Formula, Symmetry, Case, Theory, Remark, Volume [Å³/atom], experimental value
CoAl, P-6m2, -, PBE, -, 12.3, -
NbFeSb, F-43m, -, r2SCAN+rVV10, -, 17.2, -
MnFePd3Ni3, Pmm2, uniaxial [001] strain of +1.6%, PET-OMat-S (machine-learned potential), -, 13.1, -
CoAl2B6, R-3m, -, MACE-MPA-0 (machine-learned potential), not the ground state, 8.1, -
W3MoO12, P4/mmm, -, SevenNet-0 (machine-learned potential), -, 14.4, -
ZrTi4N5, I4/m, +1.2% uniaxial strain along [100], PET-MAD-S 1.6 (machine-learned potential), -, 10.2, -
SnGe, P6_3/mmc, -, LAK, -, 26.1, -
Ge3Si3N8, P-6, +3% uniaxial strain along [1-100], PBEsol, -, 11.6, -
In2Al2N3Sb, P3m1, -3% biaxial strain in the (0001) plane, rev-vdW-DF2, -, 15.8, -
In2O, Pn-3m, -, PBE+SOC, -, 22.6, -
HfTiO4, P4/nbm, relaxed from Pban, PBE, -, 10.5, -
TiSe2O6, P21/c, -3% biaxial strain in the (100) plane, PBE, -, 14.4, unstrained TiSe2O6 (P21/c): volume 13.75 Å³/atom (diffraction)
V3FeSi4, R3, -, PBE, -, 12.8, -
YCd4SbO4, P4/mmm, at p = 7.5 GPa, PBEsol, -, 16.3, -
Mg2CoGe2O7, P-42_1m, -, PBE+U, -, 13.0, -
Al2Zr2O7, C2/m, at p = 8 GPa, rigid-ion Morse (force field), -, 11.3, -
layered perovskite Li2La2Ti3O10, -, -1% biaxial strain parallel to (110), PBEsol, -, 11.2, -
NiAs-type PtSn, P6_3/mmc, uniaxial [0001] strain of -1.5%, r2SCAN, -, 20.2, unstrained PtSn (P63/mmc): volume 19.91 Å³/atom (diffraction)
baddeleyite-type HfO2, -, -1.5% biaxial strain parallel to (001), PBEsol, -, 11.1, unstrained HfO2 (P21/c): volume 11.53 Å³/atom (diffraction)
MgZrO3, R-3, at p = 3 GPa, PBEsol, -, 11.3, -
W4S7Se, Cm, -, GFN1-xTB (tight binding), -, 17.3, -
Hg3S2Se, P3m1, -, r2SCAN, -, 27.2, -
CoPt2Ni2Si4, P3m1, -, PBE, -, 14.4, -
SnGe3Te4, Cm, -1.5% biaxial strain in the (001) plane, AM05, doubtful: this method may have relaxed the cell to another structure than the given one, 27.5, -